First-principles data

LiGaS2 (010) surface (No. 33), d_slab = 11.8 Å; PBE0@PBE; electron affinity 2.72 eV
1T-SnSe2, freestanding sheet, 1L; DFT-LDA; electron affinity 5.44 eV [measured: SnSe2 (P-3m1): electron affinity 5.18 eV (n-type)]
beta-Y2Si2O7 (110) surface (No. 12), d_slab = 16.1 Å; HSE03; electron affinity 1.67 eV
TiPt2S2Se4, sheet; rSCAN (remark: doubtful); electron affinity 5.06 eV
zinc-blende CdS (F-43m), (110) surface, 6.2 Å film; PW91; electron affinity 4.04 eV [measured: CdS (P63mc): electron affinity 4.8 eV (single crystal, photoemission)]
InGaSe2 (R3m), sheet, 3 layers; PBE+D3(BJ) (remark: doubtful); electron affinity 4.39 eV
SbAs3N4, sheet; DFT-LDA (remark: doubtful: it relaxed to a cell whose proportions differ from the given one's by over 8%); electron affinity 3.15 eV
HfZrO4 (110) surface (No. 88), d_slab = 3.6 Å; GGA-PBEsol; electron affinity 2.44 eV